DFT results

crystal  space group  case  method  remark  result  lab value
Cu2ZnSnSe2S2  C2  1 + 1 superlattice  GGA-PBEsol  -  E<sub>form</sub> -0.42 eV/atom  -
molybdenum telluride (MoTe<sub>2</sub>)  -  2D form, bilayer, 180° twist, Te above a hollow site  DFT-LDA  -  calculated bandgap 1.11 eV  -
Heusler VCo<sub>2</sub>Sn  -  -  rSCAN  -  magnetic moment 0.75 μB/atom  saturation moment per atom = 0.3 μB (L2_1)
magnesium lanthanum scandium oxide (MgLaScO<sub>4</sub>)  P4/nmm, no. 129  2/2 SL  GGA-PBEsol  -  E<sub>form</sub> -3.11 eV/atom  -
cesium cadmium lead bromide (Cs<sub>2</sub>CdPbBr<sub>6</sub>)  P4/mmm, no. 123  2/2 SL  PET-OMAD-S (machine-learned potential)  -  E<sub>form</sub> -1.37 eV/atom  -
sodium silver indium selenide (NaAgIn<sub>2</sub>Se<sub>4</sub>)  Pc, no. 7  2/2 SL  PET-OMat-S+D3(BJ) (machine-learned potential)  -  E<sub>form</sub> -0.56 eV/atom  -
yttrium scandium aluminum nitride (YScAlN<sub>3</sub>)  P2/c, no. 13  2/2 SL  GGA-PBEsol  -  volume 11.3 Å³/atom  -
AgIr  P4/mmm  1 + 1 superlattice  TPSS  doubtful  density of electronic states g(E) within roughly 0.4 eV on either side of the Fermi level 1.355 states/eV per atom  -
LuTlPI  -  sheet  vdW-DF-cx  doubtful  CBM depth below vacuum 3.23 eV  -
Pb2 S1 Se2 Sn2 Te1  P4/mmm, no. 123  1/1 SL  GGA-PBE  -  calculated density 6.821 g/cm3; mean nearest-neighbor separation 3.007 angstrom; lattice parameter a 4.375 angstrom; lattice parameter c 12.33 angstrom; average nearest-neighbor distance around Te (CN = 6) 3.143 angstrom; average nearest-neighbor distance around S (CN = 6) 3.037 angstrom  -
rutile VO<sub>2</sub>  -  -  GGA-PBEsol  -  lattice parameter a 4.540 angstrom; lattice parameter c 2.806 angstrom; calculated density 4.763 g/cm3; mean nearest-neighbor separation 1.907 angstrom; average nearest-neighbor distance around V (CN = 6) 1.911 angstrom  a = 4.554, c = 2.856 Å (rutile, high-temperature metallic phase), density = 4.65 g/cm³ (tetragonal, theoretical density)
Co1 Ge2 Ni1 Si2  R-3m, no. 166  4/4 SL  r²SCAN  -  E<sub>form</sub> -0.23 eV/atom  -
Ba1 Hf1 O6 Pb1 Sn1  P4/mmm, no. 123  2/2 SL  SevenNet-0 (machine-learned potential)  -  E<sub>form</sub> -2.41 eV/atom  -
galena (PbS)  Fm-3m, no. 225  -  rev-vdW-DF2  -  volume 26.5 Å³/atom  volume = 26.15 Å³/atom (diffraction)
intermetallic FeCoNi  P3m1, no. 156  -  GGA-PBEsol  -  E<sub>form</sub> 0.04 eV/atom  -
Ge1 O4 Ti1  Pmma, no. 51  2/2 SL  HSE  -  calculated bandgap 3.79 eV  -